DFT results

rutile SnO2 (P42/mnm) | GLLB-SC | calculated bandgap energy: 3.34 eV; vs experiment: band gap = 3.8 eV (rutile, powder, UV-vis-NIR diffuse reflectance)
ordered Nb₄NiSn₀.₅Si₀.₅ (P422) | r2SCAN | V/N: 16.8 Å³ per atom